How well do first-principles methods describe NaVO2F2 (P21)?

### Volume
| source | value | notes |
|---|---|---|
| measured | 12.96 Å³/atom | diffraction |
| r²SCAN | 12.65 Å³/atom | calculated |
| r²SCAN+rVV10 | 12.4 Å³/atom | calculated |
| GGA-PBE | 13.53 Å³/atom | calculated |